Computed values

At the DFT (PBEsol) level, LuInTa2O8 [P2] (biaxial ε∥ = +3%, (001) plane) shows a strain-induced change in total energy of 16.92 meV atom⁻¹ and a mean in-plane stress (negative in compression) of 7.422 GPa.
According to AM05, palladium has a C44 of 81.99 GPa. In the lab, Pd (Fm-3m) shows a C44 of 71.73 GPa (single crystal, 300 K).
At the MACE-MPA-0 (machine-learned potential) level, CaMnPBr [P4/mmm] (remark: not the ground state) shows a shear modulus (VRH average) of 30.06 GPa, a Hill-averaged Young's modulus of 74.36 GPa, a νH of 0.237, a polycrystalline longitudinal elastic wave velocity vl of 4.887 km/s, a vt (polycrystal) of 2.870 km/s and a Debye temperature from elastic wave velocities of 331.1 K.
At the r2SCAN meta-GGA level, TiMn4Fe3O12 [Im-3] shows a maximum site-projected spin moment of 3.550 μ_B.
According to DFT (PBEsol), CsAsF6 [R-3] (remark: doubtful) has a V/N of 17 Å^3/atom.
According to r2SCAN meta-GGA, anatase titania (biaxial ε∥ = -3%, (100) plane) has a lowest ω_opt(Γ) (< 0 if imaginary) of 86.05 cm^-1.
At the DFT (PBEsol) level, copper zinc tin selenide [I-42m] (biaxial ε∥ = -0.8%, (001) plane) shows a V/N of 23 Å^3/atom. Experimentally, unstrained Cu2ZnSnSe4 (I-42m) has a volume of 22.93 Å³/atom (diffraction).
At the DFT (PBEsol) level, Al4PAs2Sb [Pmm2] (uniaxial strain ε = +2.4% along [100]) (remark: doubtful) shows a one-third of the trace of the high-frequency dielectric tensor of 10.21.
According to DFT (PBE), Sr2RuTaO6 [P4/mmm] has a V/N of 13 Å^3/atom.
At the PET-OMAD-S (machine-learned potential) level, orthorhombic NiGe [Pnma] (at 3 GPa) shows a V/N of 13 Å^3/atom. Measurements on NiGe (Pnma) at ambient pressure find a volume of 13.40 Å³/atom (diffraction).
According to DFT (PBEsol), rubidium fluosilicate [Fm-3m] has a static k value of 5.
At the optB88-vdW level, W2MoS3Se3 [Cm] shows a V/N of 20 Å^3/atom.
At the DFT (PBE) level, La2Co3 [Cmce] (biaxial ε∥ = -1%, (001) plane) shows an a-axis length of 4.721 Å, a length of lattice vector b of 10.21 Å, a c lattice constant of 7.934 Å, a volumetric mass density of 7.896 g/cm^3, a nearest-neighbor distance averaged over all atoms of 2.602 Å and a shortest center-to-vertex distance in the Co coordination polyhedron of 2.361 Å. When La2Co3 (Cmce) is measured, a = 4.853, b = 10.35, c = 7.801 Å (diffraction, on the paper's own axes).
At the HSE03 level, HfNbTi2O8 [Cmmm] shows a net magnetization of 0.1 μB per atom.
At the DFT (PBEsol) level, Cd2SeTe [R-3m] shows a V/N of 25 Å^3/atom.
At the rigid-ion Morse (force field) level, Al2SnO5 [Cmcm] (+0.8% biaxial strain in the (001) plane) shows a V/N of 11 Å^3/atom.
According to vdW-DF-cx, HgZnTe2 [R-3m] has a V/N of 26 Å^3/atom.
At the DFT (PBEsol) level, BaCaVO4 [I4mm] (biaxial ε∥ = +3%, (100) plane) shows a V/N of 14 Å^3/atom.
At the r2SCAN meta-GGA level, SiGe [Pm] (biaxial ε∥ = +2%, (001) plane) shows a theoretical band-gap energy of 0.4 eV. In the lab, Si0.5Ge0.5 (alloy, amorphous) shows an optical gap of 1.45 eV (film, hydrogenated a-Si,Ge:H, about 50 at.% Ge, glow discharge, Tauc plot).
At the DFT (PBEsol) level, LiPdGa2 [Fm-3m] (pressurized to 15 GPa) shows a V/N of 13 Å^3/atom. When LiPdGa2 (Fm-3m) at ambient pressure is measured, the volume is 13.87 Å³/atom (diffraction).
At the GFN1-xTB (tight binding) level, Al2GaP3 [Cc] (biaxial ε∥ = +3%, (001) plane) shows a V/N of 23 Å^3/atom.
At the DFT-LDA level, PbGeBr6 [P312] shows a V/N of 32 Å^3/atom.
According to DFT (PBEsol), B2 AlRu [Pm-3m] (remark: without LO-TO splitting) has a maximum zone-center phonon frequency (no LO-TO splitting) of 322 cm^-1.
According to r²SCAN+D3(BJ), an atomically thin sheet of Ga2SeS (remark: doubtful) has an ionization potential (IP) of 6.4 eV.